DFT results

According to PBEsol, SbTaO4 (space group Pc, monoclinic) has a bulk modulus of 68 GPa.

According to PBEsol, scandium orthoaluminate (ScAlO3) (space group R32, rhombohedral) has a volume per atom of 10.1 Å^3/atom. In experiments on ScAlO3 (Pnma), the volume is 9.30 Å³/atom (diffraction).

At the PBE level, the VTaC2 (11-20) surface (space group R-3m, rhombohedral) (6.2 Å thick film) shows an E_vac − EF of 4.22 eV.

According to WC, Si4GeC3 (space group P-43m) (remark: doubtful: it includes the strain energy of another functional's geometry) has an E_form of 0.18 eV/atom.

According to vdW-DF-cx, GaAl2InO6 (space group R3, rhombohedral) has a calculated energy band gap of 2.90 eV.

At the LDA level, FeIrCo12 (space group R-3) (remark: doubtful: it includes the strain energy of another functional's geometry) shows an E_form of 0.04 eV/atom.

At the PBEsol level, the (010) surface of stannous sulfide (SnS) (space group Pnma, orthorhombic) (6.0 Å thick film) shows a valence band maximum below the vacuum level of 4.94 eV. As measured, SnS (Pnma) has an ionisation energy of 4.71 eV (single crystal, 300 K, XPS).

According to r2SCAN, lanthanum at the hafnium position in hafnium(IV) oxide (HfO2) (space group Pca21, orthorhombic) (1/8 substitution) has an a-axis lattice constant of 5.244 Å, a lattice parameter b of 5.144 Å, a c-axis length of 5.162 Å, a mean distance between the dopant and its 7 nearest neighbours of 2.418 Å and a relative change in volume per atom of 5.654 %.

At the PBEsol level, yttrium at the potassium position in KCuH3 (space group I4/mcm, tetragonal) (1/8 substitution) shows a substitution energy E_sub of -2.53 eV.

At the PBE level, a (001) thin film of TiCu (ca. 12 Å thick) shows an E_vac − EF of 4.14 eV.

At the PBE level, a sheet of Tl4HF3 (remark: doubtful: the cell and its end members may not have kept one structure) shows a mixing energy relative to isostructural TlF and TlH sheets of 4.751 meV/atom.

At the PBE level, the (11-20) surface of Si2CGe (space group P3m1) (7.0 Å film) shows a valence band maximum below the vacuum level of 4.49 eV.

According to PBE, lithium at the silver position in argentic oxide (AgO) (space group P42/mmc, tetragonal) (6.25% Li-doped) (remark: doubtful: the average over energy may be far from the value at the Fermi level itself, and can even change the other way) has a mean density of states in a window of roughly ±0.4 eV centred on EF of 0.492 states/eV per atom.

According to PBEsol, the Nb2WCN2 (010) surface (space group Amm2, orthorhombic) (8.8 Å thick film) has a mean density of states in a window of roughly ±0.2 eV centred on EF of 0.476 states/eV per atom.

According to PET-MAD-S 1.6 (machine-learned potential), Pt2Pd2Te7S (space group Pm, monoclinic) (intermediate pair) has a pair interaction energy E_int (negative values indicate attraction) of 0.023 eV.

According to PET-OMat-S (machine-learned potential), the HfNb2CN2 (001) surface (space group Immm, orthorhombic) (9.4 Å thick film) has a surface formation energy of 1.80 J/m².

At the PBE+D3(BJ) level, the Si2GeN4 (010) surface (space group P21/m, monoclinic) (7.4 Å thick film) shows an electron affinity of 4.71 eV.

At the PBE+D3 level, a neutral Li interstitial in α-LiAlO2 (space group R-3m) (52-atom cell) shows a calculated largest gap near EF of 6.487 eV and a calculated energy gap between occupied and unoccupied states of 0.000 eV.

At the PBEsol level, a (001) thin film of hafnium zirconate (HfZrO4) (film thickness ca. 8 Å, Miller indices {101} in the underlying tetragonal lattice, Se substitution at the outermost O positions) shows an electron affinity of 4.97 eV.

According to optB86b-vdW, GaVC2 (space group R3m, rhombohedral) has a directionally averaged hole effective mass (harmonic mean) of 0.837 mₑ.

At the PBE+D3(BJ) level, an ultrathin sheet of chromous bromide (CrBr2) (space group C2/m, monoclinic) (4 layers thick) (remark: not the ground state) shows a calculated energy band gap of 0.26 eV.

According to r2SCAN, a (10-10) thin film of potassium hexafluororhodate(IV) (K2RhF6) (≈10 Å thick, K → Na substitution at the outermost K sites) (remark: doubtful: the run may have ended in a false, metastable or unconverged electronic or spin state) has a maximum spin magnetic moment on a single atom of 0.541 μ_B.

At the PBEsol level, the InAl2P2As (11-20) surface (space group P3m1, trigonal) (4.0 Å thick film) shows a mean nearest-neighbour distance of 2.358 Å, a separation of the film's two opposite outermost atomic planes of 2.938 Å and a min. internuclear distance of 2.295 Å.

According to PBEsol, the HfTiGeSi3 (100) surface (space group C2, monoclinic) (6.5 Å thick film) has a surface formation energy of 1.90 J/m².

According to PET-MAD-S 1.6 (machine-learned potential), KNa4Ba (space group P-6m2, hexagonal) has an E_form of 0.00 eV/atom.

At the PBE level, monocalcium silicate (CaSiO3) (space group R-3c, rhombohedral) shows a volume per atom of 14.3 Å^3/atom. Experiment gives CaSiO3 (P-1) a volume of 12.18 Å³/atom (diffraction).

According to PBE+D3(BJ), an ultrathin sheet of BiSbI6 (space group R3, rhombohedral) (1L) has an electron affinity of 3.90 eV.

According to LDA, a (110) thin film of titanium monosilicide (TiSi) (ca. 7 Å thick) has a mean density of states in a window of roughly ±0.2 eV centred on EF of 0.956 states/eV per atom.

At the PBEsol level, N substituting for O in α-quartz GeO2 (space group P3121) (1 in 18) (remark: doubtful) shows a maximum spin magnetic moment on a single atom of 0.594 μ_B.

According to r2SCAN+rVV10, a neutral S vacancy (site 4 of 4) in WSSe (space group P3m1) (36-atom cell, from the pure elements) (remark: doubtful: it includes the strain energy of another functional's geometry) has a defect formation energy of 3.60 eV.

According to optB88-vdW, LaIn2ScO6 (space group R3, rhombohedral) has a volume per atom of 13.8 Å^3/atom.

According to HSE03, the Ga5PAs2Sb2 (11-20) surface (space group R3m, rhombohedral) (8.2 Å thick film) has an electron affinity of 3.79 eV.